Within PET-OMat-S (machine-learned potential), AlIrTi (P3m1, no. 156) is found to have an elastic constant C44 of 54.20 GPa, a Poisson's ratio (Hill average) of 0.301, a longitudinal speed of sound in a polycrystal of 4.874 km/s, a transverse speed of sound in a polycrystal of 2.603 km/s and an elastic Debye temperature of 348.4 K. Within PBEsol, a free-standing 2D crystal of BiCdSbTe₄ (on the lattice of MnBiSbTe4) is found to have an ionization energy of 4.79 eV. Within PBEsol, B27 BFe (-2.25% biaxial strain in the (001) plane) is found to have a net moment of 0.57 μB/atom. As measured, unstrained BFe (beta-BFe type, Pnma) has a saturation moment per atom of 0.55 μB (4 K, magnetometry). Within optB88-vdW, TaNbP2 (P-6m2) is found to have a volume of 16.2 Å³/atom. Be₂CoNi (Fm3̄m, no. 225) was studied in r2SCAN+rVV10 (remark: doubtful: it includes the strain energy of another functional's geometry), where its energy of formation equals -0.37 eV/atom. high-temperature hexagonal Cl₃CsCu (at 2 GPa) was studied in PBE, where its change in volume equals -9.834 %. Within r2SCAN, InLi₂Pb (Fm3̄m, no. 225) (+3% biaxial strain in the (001) plane) (remark: doubtful) is found to have a shortest distance from Pb to its first shell of neighbours of 3.016 Å, a longest distance from Pb to its first shell of neighbours of 3.016 Å and a strain normal to the (001) plane of -3.043 %. NbO₈Ti₂W (Pm, no. 6) (+3.6% biaxial strain in the (100) plane) was studied in PBEsol, where its longest distance from O to its first shell of neighbours equals 2.085 Å and its strain normal to the (100) plane equals -4.642 %. L10 PdPt (P4/mmm, no. 123) was studied in MS2, where its volume equals 14.7 Å³/atom. C₅NbTa₃Ti (R3m, no. 160) (+2.25% biaxial strain in the (10-10) plane) was studied in PBE, where its density of states within about 0.2 eV of the Fermi level equals 0.327 states/eV per atom, its energy relative to the unstrained cell equals 20.50 meV/atom and its mean in-plane stress, positive in tension equals 12.82 GPa. Within LDA, CsMn₂P₂ (I4/mmm, no. 139) (no spin) is found to have a density of states within about 0.4 eV of the Fermi level of 1.363 states/eV per atom. A free-standing 2D crystal of MoS₄Se₂W₂ (+1% biaxial strain in its plane) was studied in PBEsol (remark: doubtful), where its hole mass (harmonic mean over directions) equals 0.475 m_e. LaO₆Sn₂Ta (C2/m, no. 12) was studied in PBE, where its volume equals 16.0 Å³/atom. A free-standing 2D crystal of BrLi was studied in PBEsol, where its mean distance to the nearest neighbour equals 2.500 Å, its height between the outermost atoms equals 3.073 Å, its lattice constant a equals 4.247 Å and its mean distance from the Li site to its 7 nearest neighbours equals 2.824 Å. Within PBEsol, CdS₅Zn₄ (R3m, no. 160) (+1.2% biaxial strain in the (0001) plane) is found to have an energy relative to the unstrained cell of 2.176 meV/atom and a mean in-plane stress, positive in tension of 1.602 GPa. Within HSE06@PBE, TeZn (P6₄22, no. 181) (+0.75% biaxial strain in the (0001) plane) is found to have a calculated smallest direct gap of 1.128 eV. When unstrained TeZn (F-43m) is measured, the band gap is 2.3 eV (bulk). Within MACE-MPA-0 (machine-learned potential), alpha-cristobalite GeO₂ is found to have an elastic constant C44 of 40.77 GPa, a Poisson's ratio (Hill average) of 0.027, a longitudinal speed of sound in a polycrystal of 3.747 km/s, a transverse speed of sound in a polycrystal of 2.612 km/s and an elastic Debye temperature of 334.6 K. In experiments on GeO2 (amorphous), the longitudinal speed of sound is 3.61 km/s (290 K). In experiments on GeO2 (amorphous, vitreous), the Poisson's ratio is 0.19 (77 K). In experiments on GeO2 (rutile, P42/mnm), the transverse speed of sound is 4.9 km/s (298 K). In experiments on GeO2 (tetragonal, P42/mnm), the Debye temperature is 870 K. Within PBE, Cd4SnGeSi2N8 (P1) is found to have a calculated band gap of 1.09 eV. Within PET-OMAD-S (machine-learned potential), Br₃Cl₃Cs₂Ge₂ (Cm, no. 8) is found to have a bulk modulus of 14 GPa. Within r2SCAN, C₅Ge₆Si (Cm, no. 8) (at 8 GPa) is found to have a longest distance from C to its first shell of neighbours of 2.174 Å and a change in volume of -5.356 %. Within PBEsol, S₂Zr (Pca2₁, no. 29) is found to have a volume of 19.4 Å³/atom. Within r2SCAN, CaN₂Zn₂ (P2/m, no. 10) is found to have a density of 4.893 g/cm³, a mean distance to the nearest neighbour of 2.051 Å, a lattice constant a of 3.721 Å, a lattice constant b of 3.305 Å, a lattice constant c of 5.662 Å and a β of the conventional cell of 104.3 °. O₄PaY (I4₁/amd, no. 141) (+4.5% biaxial strain in the (001) plane) was studied in r2SCAN+D3(BJ), where its hole mass (harmonic mean over directions) equals 1.119 m_e, its energy relative to the unstrained cell equals 68.00 meV/atom and its mean in-plane stress, positive in tension equals 17.78 GPa. OSn (Pmn2₁, no. 31) (+1% uniaxial strain along [001]) was studied in PET-OMAD-S+D3(BJ) (machine-learned potential) (remark: doubtful: it relaxed to a cell whose proportions differ from the given one's by over 8%), where its volume equals 16.6 Å³/atom. Experimentally, unstrained OSn (P4/nmm) has a volume of 17.48 Å³/atom (diffraction). Ge₄SSe₂Te (Pm, no. 6) (+4.5% uniaxial strain along [010]) was studied in rev-vdW-DF2, where its longest distance from Ge to its first shell of neighbours equals 2.790 Å and its mean transverse strain equals -1.672 %. Pb2ZrTiO6 (Pmm2) was studied in PBEsol, where its volume equals 13.6 Å³/atom. Au₃KO₂ (P3̄m1, no. 164) was studied in HSE06@PBE, where its calculated smallest direct gap equals 2.740 eV. AgAu₆RbS₄ (Cm, no. 8) (-1% uniaxial strain along [010]) was studied in PET-OMat-S (machine-learned potential), where its energy relative to the unstrained cell equals 1.366 meV/atom and its uniaxial stress, positive in tension equals -1.562 GPa. Zr3MoN2 (Imm2) was studied in PBE, where its volume equals 15.4 Å³/atom. Within PBEsol, HfRhGe (P-62m) (-3% biaxial strain in the (10-10) plane) is found to have a density of states within about 0.2 eV of the Fermi level of 0.702 states/eV per atom, an energy relative to the unstrained cell of 28.74 meV/atom and a mean in-plane stress, positive in tension of -9.790 GPa. NiSiTi₂ (I4̄m2, no. 119) was studied in PET-OMat-S (machine-learned potential), where its lowest optical phonon at the zone centre (negative if imaginary) equals 69.75 cm⁻¹. Within r2SCAN, GeSi₃ (Pmc2₁, no. 26) (remark: without LO-TO splitting) is found to have a top optical phonon of 496 cm-1. In the lab, Si0.75Ge0.25 (diamond-type random alloy, Fd-3m) shows a highest zone-centre phonon of 502 cm⁻¹ (film, 300 K, Raman scattering).